DFT results

According to rVV10, trigonal Pb2CdI6 (space group P-31m) (at 3 GPa) has a min. optical phonon freq. at Γ (imag. as negative) of 11.10 cm-1.
According to optB88-vdW, hexagonal LaNi3Cu2 (space group P6/mmm) (ε_biax = +1.2% in the (0001) plane) has a volume per atom of 15.3 Å3/atom.
According to DFT-PBEsol, rhombohedral TaV5C3 (space group R3) (remark: doubtful: the average over energy may be far from the value at the Fermi level itself, and can even change the other way) has a D(E) averaged from about 0.2 eV below to about 0.2 eV above EF of 0.431 states/eV per atom.
At the DFT-PBEsol level, rhombohedral ordered In0.2Al0.8N (space group R-3m) (ε_biax = -0.8% in the (0001) plane) shows a volume per atom of 9.0 Å3/atom.
According to DFT-HSE06, monoclinic ordered In0.5Ga0.25Al0.25P (space group Pm) (uniaxially strained by -2% along [010]) has a volume per atom of 22.8 Å3/atom.
According to PET-OMat-S+D3(BJ) (machine-learned potential), Au4H4SeS3 (space group Cm) (remark: doubtful: the cell and its end members may not have kept one structure) has an AuHS–AuHSe mixing energy (Aem2 endmembers as reference) of 3.688 meV/atom.
At the MACE-MPA-0 (machine-learned potential) level, pyrochlore lutetium titanate (at 4.5 GPa) shows a volume per atom of 11.2 Å3/atom.
At the PBEsol+D3(BJ) level, trigonal Ca3S2Te (space group P-3m1) shows a harmonic average of the effective mass of holes over crystal directions of 0.411 m0, an arithmetic mean of the Voigt and Reuss shear moduli of 38.59 GPa, an E_VRH of 94.80 GPa, an elastic tensor component C11 of 106.0 GPa and an elastic tensor component C12 of 28.59 GPa.
At the r2SCAN+D4 level, Zn2CdHgS3Se (space group Pm) shows a volume per atom of 23.0 Å3/atom.
According to DFT-HSE06, AgPN2 (space group I-42d) has a volume per atom of 11.0 Å3/atom.
At the DFT-PBEsol level, tetragonal NaLi2AgI4 (space group I-42m) (remark: without LO-TO splitting) shows a top zone-centre optical mode of 287 cm-1.
At the DFT-HSE06 level, rhombohedral ordered Sc0.2In0.6Al0.2N (space group R3m) (uniaxially strained by +1% along [1-100]) shows a ⟨ε⊥⟩ of -0.304 %.
At the DFT-r2SCAN level, PdCuSn4 (space group P4/mmm) shows a lattice constant a of 4.570 Å, a c of 6.439 Å, a density of 7.961 g/cc, a mean distance to the closest neighbouring atom of 2.789 Å and an average distance from Cu to its 8 nearest neighbors of 2.786 Å.
In the lab, MgTe (F-43m) shows a band gap of 3.6 eV. According to PBE0+SOC, trigonal magnesium telluride (space group P3m1) has a calculated VBM–CBM gap of 3.70 eV.
At the rVV10 level, triclinic copper(II) selenite (space group P-1) (remark: not the ground state; without LO-TO splitting) shows a top zone-centre optical mode of 720 cm-1.
At the DFT-PBEsol level, tetragonal MoNiCu2 (space group P4mm) shows a formation energy per atom of 0.05 eV per atom.
At the DFT (LDA) level, monoclinic MgGa2S2Te2 (space group C2) shows a volume per atom of 25.8 Å3/atom.
At the HISS level, tetragonal LaPdGe2Si (space group I4mm) (ε_biax = +2% in the (100) plane) shows a calculated VBM–CBM gap of 0.00 eV.
At the DFT-r2SCAN level, tetragonal ordered Hg0.2Zn0.8Te0.8S0.2 (space group I-4) shows a total (electronic + ionic) dielectric constant of 12.3.
At the GAM level, trigonal Sc2O2Se (space group P-3m1) shows an elastic tensor component C13 of 78.01 GPa, an elastic tensor component C33 of 200.1 GPa, an elastic tensor component C44 of 67.51 GPa, a Hill-averaged Poisson ratio of 0.279, a longitudinal sound velocity vl (polycrystalline) of 6.612 km s⁻¹ and a vt (polycrystal) of 3.663 km s⁻¹.
According to DFT-PBEsol, tetragonal YPt2Si2 (space group I4/mmm) has a D(E) averaged from about 0.2 eV below to about 0.2 eV above EF of 0.600 states/eV per atom.
At the PET-OMat-S (machine-learned potential) level, C15 TiCr2 (uniaxially strained by +1% along [111]) (remark: without LO-TO splitting) shows a top zone-centre optical mode of 411 cm-1.
According to PET-OMAD-S (machine-learned potential), tetragonal ordered Ga0.5Al0.5P (space group P-4m2) has an average κL at room temperature of 43.01 W/m-K, a κL perpendicular to c at room temperature of 45.44 W/m-K, a κph ∥ c at room temperature of 38.14 W/m-K and a lattice thermal conductivity (κxx + κyy + κzz)/3 at room temperature with one isotope per element of 43.93 W/m-K.
In experiments on SnO2 (cassiterite, P42/mnm), the density is 7 g/cm³ (synthetic). At the DFT-PBEsol level, SnO2 (space group Pmn21) shows a density of 7.320 g/cc, a lattice constant a of 3.555 Å, a b lattice parameter of 5.402 Å, a c of 3.560 Å and an average distance from the Sn site to its 7 nearest neighbors of 2.217 Å.
When CoB (Pnma) is measured, the volume is 7.86 Å³/atom (diffraction). According to DFT-r2SCAN, CoB (space group P63/mmc) has a volume per atom of 8.0 Å3/atom.
According to optB86b-vdW, rhombohedral YSc2 (space group R-3m) has a formation energy per atom of 0.04 eV per atom.
According to DFT-r2SCAN, SbSO (space group I4/mmm) has a lattice constant a of 3.824 Å, a c of 14.34 Å, a density of 5.380 g/cc, a mean distance to the closest neighbouring atom of 2.201 Å, a shortest O–neighbor distance in the first coordination shell of 2.275 Å and a maximum first-shell O–neighbour separation r_max of 2.275 Å.
According to DFT (LDA), monoclinic AgCuN2 (space group C2/m) has a D(E) averaged from about 0.2 eV below to about 0.2 eV above EF of 0.515 states/eV per atom and an average vF of 3.482 10⁵ m/s.
According to DFT-r2SCAN, trigonal CsMgRhCl6 (space group P312) has a formation energy per atom of -1.64 eV per atom.
At the DFT-HSE06 level, TiMo2GaC2 (space group P63/mmc) (on the lattice of TiMo2AlC2) shows a calculated VBM–CBM gap of 0.00 eV.
At the DFT-PBEsol level, Ba3SrHf2S8 (space group C2) (remark: doubtful) shows a harmonic average of the effective mass of holes over crystal directions of 1.882 m0.
In experiments on CuSiO3 (dehydrated dioptase, R-3), the band gap is 3.52 eV (powder, 300 K, UV-VIS reflectance). According to TASK, orthorhombic copper metasilicate (space group Pmma) (remark: not the ground state) has a calculated VBM–CBM gap of 1.25 eV.